formula; space group; case; measured; theory; remark; result
PuOI; P4/nmm; 2D sheet, 1L nanosheet; -; rev-vdW-DF2+SOC; doubtful; calculated bandgap 0.00 eV
CoCrAs2; Pmn2_1; -; -; GGA-PBEsol; without LO-TO splitting; highest optical phonon frequency at Γ 336 1/cm
Sr8N4O; F-43m; -; -; mBEEF; doubtful: it includes the strain energy of another functional's geometry; ΔH_f -0.95 eV/atom
SrAg5Al7; Imm2; -; -; r²SCAN; -; ΔH_f -0.15 eV/atom
PdNiCu2; R-3m; -; -; SevenNet-l3i5 (machine-learned potential); -; V/N 12.6 Å³/atom
ZrTiMo2Si4; Pmm2; Ta substituting for Zr, 1 in 4; -; HSE06; -; DOS within ~0.4 eV of E_F 0.394 states/eV per atom
Sc4IrAg3; R-3m; neutral Ag vacancy (next to 3 Ag, 3 Ir and 8 Sc), 32-atom cell; -; LAK; -; DOS within ~0.4 eV of E_F 0.691 states/eV per atom
Li2PdI6; -; sheet; -; HSE06; -; "calculated largest energy gap near the Fermi level 1.463 eV; calculated ε(lowest unoccupied) − ε(highest occupied) 1.463 eV"
SrP2; P21/c; Sb substituting for P (site 2 of 3), 1 in 24; undoped SrP2 (P21/c): band gap 1.3 eV (UV-vis spectroscopy); GGA-PBEsol; -; "calculated largest energy gap near the Fermi level 0.523 eV; calculated ε(lowest unoccupied) − ε(highest occupied) 0.523 eV"
Sr2Rh4NiSb3; P-4m2; neutral Sr vacancy, 30-atom cell, from the pure elements; -; PET-OMat-S (machine-learned potential); -; formation energy 3.15 eV
Cs2SnBr2Cl4; I4/mmm; I substituting for Br, 1 in 8; -; GW (G0W0 from PBEsol); doubtful; calculated largest energy gap near the Fermi level 3.985 eV
Ti5Nb2C6N; P1; neutral Ti vacancy (site 5 of 5), 28-atom cell; -; mBEEF; -; DOS within ~0.4 eV of E_F 0.222 states/eV per atom
CaCu3SiGe3O12; R-3; -; -; MACE-MPA-0 (machine-learned potential); -; compression modulus 200 GPa
Ca3Mg4La; P4/mmm; -; -; HSE06; -; calculated bandgap 0.00 eV
W3MoCr2 (101) surface; P4/mmm; t_film = 5.8 Å; -; HSE06; -; net spin moment 0.66 μB per atom
HfZr3CN3; P4mm; neutral Zr-on-Hf antisite, 32-atom cell, from the pure elements; -; r²SCAN; -; formation energy -0.09 eV
SrAu4CuGa2; R-3m; Ag_Cu, site fraction 1/4; -; SOGGA; doubtful: it includes the strain energy of another functional's geometry; ΔE_sub 0.40 eV
T′-La2CuO4; I4/mmm; vanadium replacing Cu, site fraction 1/5; -; GGA-PBEsol; -; "DOS within ~0.4 eV of E_F 0.135 states/eV per atom; spin polarisation of the electronic states near the Fermi level 7.91 %; net spin magnetic moment per cell 0.980 μ_B; max. atomic spin moment m_s 0.612 μ_B"
Ta2W4CN5; P3m1; -; -; vdW-DF2; -; ΔH_f -0.39 eV/atom
Pd2Au16In9; Cm; far pair; -; r2SCAN+SOC; doubtful: it includes the strain energy of another functional's geometry; pairwise interaction energy ΔE_int (positive = repulsive) -0.033 eV
Pd5Sn; R32; neutral Sn vacancy, 24-atom cell; -; GGA-PBEsol; -; DOS within ~0.4 eV of E_F 1.170 states/eV per atom
NbWSSe3; Pmn2_1; 2D sheet, 1L nanosheet; -; r2SCAN+D3(BJ); -; DOS within ~0.2 eV of E_F 0.419 states/eV per atom
TaNb6Co6; R-3m; (10-11) surface, 12.6 Å film; -; GGA-PBEsol; -; work function φ 4.21 eV
CaCoMnGe2; I-4m2; -; -; GGA-PBEsol; -; V/N 16.2 Å³/atom